Simulation summary

Q: What does DFT (r2SCAN) give for Ti2NbAl (Cmcm) (remark: −2.83 eV and −2.50 eV on other faces)?
A: The adsorption energy of F by r2SCAN is -2.381 eV.

Q: What does hybrid DFT (HSE06) give for K₃Cr(O₂)₄ (I4̄2m, No. 121)?
A: The volume is 14.6 Å³ per atom.
In the lab, it shows a volume of 14.14 Å³/atom (173 K, diffraction).

Task: estimate the DFT (r2SCAN) result for zinc-blende ZnPo.
Answer: formation energy -0.33 eV per atom

Q: What does DFT (r2SCAN) give for Pd₃Cu (R3̄m, No. 166) (remark: the magnetic order is undecided)?
A: The largest atomic moment is 0.36 μB, the magnetisation is 0.15 T, the size of the spin polarisation at Fermi level is 48 % and the lead of parallel spins over the best other order is 0.2 meV per magnetic atom.

Task: estimate the DFT (r2SCAN) result for PtCuSn₂ (P3̄m1, No. 164).
Answer: volume 19.5 Å³ per atom

Task: estimate the hybrid DFT (HSE06) result for Sr₇Cu₈ZnO₁₆ (Cm, No. 8).
Answer: formation energy -1.63 eV per atom

Q: What does DFT (r2SCAN) give for ScPd₅(112̄1) surface (P6/mmm, No. 191) (remark: perhaps lowered by a distortion)?
A: The surface energy is 0.90 J/m².

Task: estimate the DFT (r2SCAN) result for the (10-10) surface of Mg18Zn18OSe17S18 (P3m1).
Answer: surface energy 0.49 J/m²

Task: estimate the DFT (r2SCAN) result for YNi₄In₆(112̄0) surface (P6̄m2, No. 187) (no spin).
Answer: work function 4.21 eV

Task: estimate the r2SCAN+rVV10, with faces that a learned potential relaxed and DFT didn't result for Er₂OsCd (P4/mmm, No. 123).
Answer: formation energy of a 5 nm particle, from slabs that a learned potential relaxed and DFT didn't -0.164 eV per atom

Task: estimate the r2SCAN+rVV10 result for In₂SnTe(110) surface (I4̄2d, No. 122).
Answer: ionization energy 4.66 eV

Q: What does RPBE give for Sc₄ZrN₅(010) surface (Immm, No. 71)?
A: The adsorption energy of whole NH3 in RPBE is -0.39 eV.

Task: estimate the DFT (r2SCAN) result for LiPbI₃ (R3̄, No. 148).
Answer: volume 38.1 Å³ per atom

Task: estimate the DFT (r2SCAN) result for Bi₃₁RuO₃₂Se₁₆(001) surface (P4mm, No. 99).
Answer: surface energy 0.39 J/m²

Q: What does the study of a defect in DD-RSH-CAM (with r2SCAN's lattice and size correction) give for the point defect N_O in AsIO₅ (Cc, No. 9)?
A: The defect's donor level by DD-RSH-CAM, below the conduction-band bottom is 3.35 eV, the defect's acceptor level by DD-RSH-CAM, above the valence-band top is 3.19 eV and the defect's deepest level by DD-RSH-CAM, from the nearer band edge is 2.25 eV.

Task: estimate the r2SCAN+rVV10 result for Pt₂CuSn₄(101̄7) surface (R3̄m, No. 166).
Answer: work function 4.49 eV